{"formula": "ω-Ta", "xc": "DFT (PBEsol)", "mass density [g/cm³]": 16.69, "average distance from each atom to its closest neighbor [Å]": 2.699, "a [Å]": 4.807, "c-axis length [Å]": 2.699, "mean first-shell distance ⟨R⟩ for the Ta site [Å]": 2.970, "measured": "Ta (cubic, Im-3m): density 16.6 g/cm³"}
{"formula": "MnPt₂Ni₉", "sg": "No. 123", "xc": "DFT (PBEsol)", "mass density [g/cm³]": 11.82, "average distance from each atom to its closest neighbor [Å]": 2.503, "a [Å]": 3.570, "c-axis length [Å]": 10.73, "⟨dNN⟩ (Mn site, 12-fold coordination) [Å]": 2.496}
{"formula": "Y2HfTiO7", "sg": "Cm", "xc": "DFT (PBEsol)", "mass density [g/cm³]": 5.103, "average distance from each atom to its closest neighbor [Å]": 1.945, "a [Å]": 6.750, "b lattice parameter [Å]": 9.383, "c-axis length [Å]": 5.390, "conventional unit-cell parameter β [°]": 100.2}
{"formula": "CdHgZnSe3", "sg": "P3m1", "xc": "DFT (r2SCAN)", "mass density [g/cm³]": 6.302, "average distance from each atom to its closest neighbor [Å]": 2.559, "a [Å]": 4.229, "c-axis length [Å]": 20.94, "⟨dNN⟩ (Se site, 4-fold coordination) [Å]": 2.602}
{"formula": "CaAl2Ge2", "sg": "P-3m1", "xc": "DFT (PBEsol)", "mass density [g/cm³]": 3.757, "average distance from each atom to its closest neighbor [Å]": 2.629, "a [Å]": 4.164, "c-axis length [Å]": 7.042, "⟨dNN⟩ (Ca site, 6-fold coordination) [Å]": 3.010, "measured": "a = 4.176, c = 7.177 Å (293 K, diffraction)"}
{"formula": "CuO", "sg": "Fm-3m", "xc": "DFT (PBEsol)", "mass density [g/cm³]": 7.242, "average distance from each atom to its closest neighbor [Å]": 2.089, "a [Å]": 4.178, "⟨dNN⟩ (O site, 6-fold coordination) [Å]": 2.089, "measured": "CuO (C2/c): density 6.4 g/cm³ (293 to 298 K)"}
{"formula": "ordered Al₀.₅Ga₀.₅PSe₄", "sg": "No. 5", "xc": "DFT (PBEsol)", "mass density [g/cm³]": 4.405, "average distance from each atom to its closest neighbor [Å]": 2.260, "a [Å]": 8.806, "b lattice parameter [Å]": 8.313, "c-axis length [Å]": 8.141, "conventional unit-cell parameter β [°]": 90.11}
{"formula": "TlGaTeSe", "sg": "No. 127", "xc": "DFT (PBEsol)", "mass density [g/cm³]": 7.264, "average distance from each atom to its closest neighbor [Å]": 2.678, "a [Å]": 8.166, "c-axis length [Å]": 6.592}
{"formula": "NaLaGe₂O₆", "sg": "No. 121", "xc": "DFT (PBEsol)", "mass density [g/cm³]": 6.282, "average distance from each atom to its closest neighbor [Å]": 2.010, "a [Å]": 5.278, "c-axis length [Å]": 7.651, "⟨dNN⟩ (Ge site, 6-fold coordination) [Å]": 1.900}
{"formula": "In", "sg": "No. 166", "xc": "DFT-LDA", "mass density [g/cm³]": 7.644, "a [Å]": 3.600, "measured": "In (distorted ccp, I4/mmm): density 7.31 g/cm³"}
{"formula": "NbSe₂F", "sg": "No. 38", "xc": "DFT (PBEsol)", "mass density [g/cm³]": 4.239, "average distance from each atom to its closest neighbor [Å]": 2.223, "a [Å]": 4.102, "b lattice parameter [Å]": 9.899, "c-axis length [Å]": 10.41, "⟨dNN⟩ (Se site, 2-fold coordination) [Å]": 2.475}
{"formula": "LiPO3", "sg": "R3m", "xc": "PBE+D3(BJ)", "mass density [g/cm³]": 1.832, "average distance from each atom to its closest neighbor [Å]": 1.563, "a [Å]": 5.615, "⟨dNN⟩ (P site, 3-fold coordination) [Å]": 1.487, "measured": "LiPO3 (phase not stated): density 2.461 g/cm³"}
{"formula": "NaFe₄Sb₁₂", "sg": "No. 204", "case": "under biaxial strain of +3% in the (001) plane", "xc": "DFT (PBE)", "mass density [g/cm³]": 6.939, "average distance from each atom to its closest neighbor [Å]": 2.636, "shortest Sb–X distance (X in the first shell) [Å]": 2.554, "longest Sb bond length in the first coordination shell [Å]": 2.627, "ε⊥ (normal to the (001) plane) [%]": -1.205}
{"formula": "In2AsN", "sg": "Cm", "xc": "DFT (PBEsol)", "mass density [g/cm³]": 6.336, "average distance from each atom to its closest neighbor [Å]": 2.282, "a [Å]": 6.788, "b lattice parameter [Å]": 11.63, "c-axis length [Å]": 6.342, "conventional unit-cell parameter β [°]": 90.16}
{"formula": "dhcp Mg", "xc": "DFT (PBEsol)", "mass density [g/cm³]": 1.788, "average distance from each atom to its closest neighbor [Å]": 3.158, "a [Å]": 3.186, "c-axis length [Å]": 10.27, "⟨dNN⟩ (Mg site, 12-fold coordination) [Å]": 3.172, "measured": "Mg (hex, P63/mmc): density 1.74 g/cm³"}
{"formula": "ordered GaSb₀.₂₅As₀.₇₅", "sg": "No. 215", "case": "+3% uniaxial strain parallel to [110]", "xc": "DFT (PBEsol)", "mass density [g/cm³]": 5.301, "average distance from each atom to its closest neighbor [Å]": 2.490, "shortest Ga–X distance (X in the first shell) [Å]": 2.476, "longest Ga bond length in the first coordination shell [Å]": 2.611, "average transverse strain [%]": -0.713}